We ran r2SCAN meta-GGA on Sc10Tl4O3 [I4/mmm] and found that its V/N is 18.7 A^3/atom. When Sc3GeAs2 [Immm] is calculated with r2SCAN meta-GGA, the V/N is 20.7 A^3/atom. We ran r²SCANh on Ca3In2Si3O12 garnet and found that its V/N is 11.6 A^3/atom. Measurements on Ca3In2Si3O12 (Ia-3d) find a volume of 11.74 Å³/atom (diffraction). We ran r2SCAN meta-GGA on Pd3Te2 [Cmcm] and found that its V/N is 19.8 A^3/atom.